With SevenNet-l3i5 (machine-learned potential), we obtain for Li2NiAlO4 (C2/m) a V/N of 8.4 Å³/atom.
Calculations on La2Ni2Ga3Al (No. 38) ((010) in-plane biaxial strain of +3%) with PBE yield a V/N of 21.2 Å³/atom.
Calculations on TiW3 (No. 10) with PBE yield a V/N of 16.1 Å³/atom.
With CHGNet 0.3.0+D3(BJ) (machine-learned potential), we obtain for diamond (C) ((001) in-plane biaxial strain of +1.5%) a V/N of 5.7 Å³/atom. In experiments on unstrained C (Fd-3m), the volume is 5.67 Å³/atom (diffraction).
With PBE, we obtain for inverse Heusler Mn2CoSi (remark: doubtful) a V/N of 11.1 Å³/atom.
With PBE, we obtain for TiPt3Si4 (No. 6) (pressure: 1.5 GPa) a V/N of 15.4 Å³/atom.
Calculations on Gd2O3 (P-4m2) with PET-OMat-S (machine-learned potential) yield a V/N of 16.6 Å³/atom. In experiments on Gd2O3 (Ia-3), the volume is 15.70 Å³/atom (diffraction).
Calculations on cubic perovskite NaSbO3 with PBEsol yield a V/N of 12.1 Å³/atom. Experiment gives NaSbO3 (R-3) a volume of 12.92 Å³/atom (diffraction).
With PBEsol, we obtain for Y2O3 (No. 114) a V/N of 17.5 Å³/atom. Experimentally, Y2O3 (Ia-3) has a volume of 14.81 Å³/atom (diffraction).
Calculations on SnGe2Se3 (No. 123) with LDA yield a V/N of 23.3 Å³/atom.
Calculations on CuSnAlAs2 (No. 47) with r2SCAN yield a V/N of 22.5 Å³/atom.
Calculations on B20 MnSi (No. 198) with MACE-MPA-0 (machine-learned potential) yield a V/N of 11.8 Å³/atom. Experimentally, it has a volume of 11.82 Å³/atom (diffraction).
With PBEsol, we obtain for MoP (P-6m2) a V/N of 14.1 Å³/atom. In the lab, MoP (P-6m2) shows a volume of 14.35 Å³/atom (diffraction).
Calculations on Na2SnPbI6 (No. 123) with PBEsol yield a V/N of 46.8 Å³/atom.
With WC, we obtain for PtCu (P4/mmm) (at 6 GPa) a V/N of 13.0 Å³/atom.
With r2SCAN, we obtain for La2YAlO6 (No. 123) a V/N of 13.4 Å³/atom.